Simulation summary

Cu2SiSe3 in Cmc21
functional: r2SCAN
remark: without LO-TO splitting
top optical phonon: 430 cm⁻¹

rhombohedral In7As2Bi5 in R3m
functional: PET-MAD-S 1.6 (machine-learned potential)
remark: without LO-TO splitting
top optical phonon: 205 cm⁻¹

HP-bismuth sesquioxide
functional: HSE06
remark: without LO-TO splitting
top optical phonon: 583 cm⁻¹

tetragonal Cu4Sb in I4/m
functional: PBEsol
remark: without LO-TO splitting
top optical phonon: 192 cm⁻¹

SrO2 in Cmcm, +0.75% uniaxial strain along [001]
functional: PBEsol
remark: without LO-TO splitting
top optical phonon: 900 cm⁻¹
experiment: unstrained SrO2 (I4/mmm): highest zone-centre phonon 865 cm⁻¹ (powder, Raman)

trigonal ZnLiNaTe2 in P3m1
functional: PBEsol
remark: without LO-TO splitting
top optical phonon: 345 cm⁻¹

triclinic GaAlIn2Se4 in P1, +1.6% biaxial strain in the (001) plane
functional: r2SCAN
remark: without LO-TO splitting
top optical phonon: 376 cm⁻¹

trigonal CdLiNaO2 in P3m1, +1.5% biaxial strain in the (11-20) plane
functional: r2SCAN
remark: without LO-TO splitting
top optical phonon: 499 cm⁻¹

tetragonal AuCs5I4 in I4/mmm
functional: PET-OMat-S (machine-learned potential)
remark: without LO-TO splitting
top optical phonon: 68 cm⁻¹

2H-carborundum, +1.5% shear strain between [1-100] and [0001]
functional: PBEsol
remark: without LO-TO splitting
top optical phonon: 826 cm⁻¹
experiment: unstrained SiC (3-layer polytype, F-43m): highest zone-centre phonon 795 cm⁻¹ (Raman)

trigonal GeBi4Te7 in P-3m1, -2% biaxial strain in the (0001) plane
functional: GFN1-xTB (tight binding)
remark: without LO-TO splitting
top optical phonon: 200 cm⁻¹

rhombohedral Al5Ga2P4As3 in R3m
functional: PET-OMat-S (machine-learned potential)
remark: without LO-TO splitting
top optical phonon: 445 cm⁻¹

cubic CuPdMgSi in F-43m
functional: LDA
remark: without LO-TO splitting
top optical phonon: 311 cm⁻¹

BaAlF6 in Fm-3m
functional: WC
remark: without LO-TO splitting
top optical phonon: 579 cm⁻¹

tetragonal MnCrCaP2 in I-4m2
functional: HSE06
remark: doubtful: it relaxed to a cell whose proportions differ from the given one's by over 8%; without LO-TO splitting
top optical phonon: 332 cm⁻¹

Cs4Cu3Ag in Pmm2, +2% biaxial strain in the (001) plane
functional: PBEsol
remark: without LO-TO splitting
top optical phonon: 220 cm⁻¹